According to PET-OMAD-S+D3(BJ) (machine-learned potential), PbSi$_{5}$N$_{8}$ (Pm) (remark: without LO-TO splitting) has a top optical phonon of 1004 cm⁻¹.
At the DFT-PBEsol level, MgZnO$_{2}$ (P3m1) shows a calculated smallest direct gap of 1.729 eV. As measured, MgZnO2 (alloy, P63mc) has a band gap of 4.5 eV (film).
According to MACE-MPA-0 (machine-learned potential), SnWO5 (I4mm) has a volume of 19.4 Å³ per atom.
At the DFT (r2SCAN) level, HfMoN$_{2}$ (P3m1) shows a density of states within about 0.4 eV of the Fermi level of 0.382 states/eV per atom.
According to PBE+D3(BJ), Ga$_{3}$AlAs$_{4}$ (Amm2) (under uniaxial strain of -1.5% in the [001] direction) has a calculated smallest direct gap of 0.366 eV. In experiments on Ga0.75Al0.25As (alloy, F-43m), the band gap is 1.81 eV (film, 300 K, direct, reflectivity).
At the SevenNet-l3i5 (machine-learned potential) level, Li4MoFe3P4 (Amm2) (-1% biaxial strain in the (100) plane) shows a volume of 14.0 Å³ per atom.
At the DFT-PBE level, LiNbO3-type TiFeO$_{3}$ ((0001)-plane biaxial strain: -0.5%) shows a lattice constant a of 5.089 Å, a lattice constant c of 13.89 Å, a density of 4.853 g/cm³, a mean distance to the nearest neighbour of 1.937 Å, a shortest distance from Ti to its first shell of neighbours of 1.909 Å and a longest distance from Ti to its first shell of neighbours of 2.121 Å. Experimentally, unstrained TiFeO3 (LiNbO3-type, R3c) has a = 5.124, c = 13.747 Å (hexagonal setting, synchrotron powder XRD). Experimentally, unstrained TiFeO3 (wangdaodeite (LiNbO3 type), R3c) has a density of 4.9 g/cm³.
At the DFT-PBE level, AuTe2I (Pmma, orthorhombic) (under uniaxial strain of +1% in the [001] direction) shows an energy relative to the unstrained cell of 0.325 meV/atom and a uniaxial stress, positive in tension of 0.322 GPa.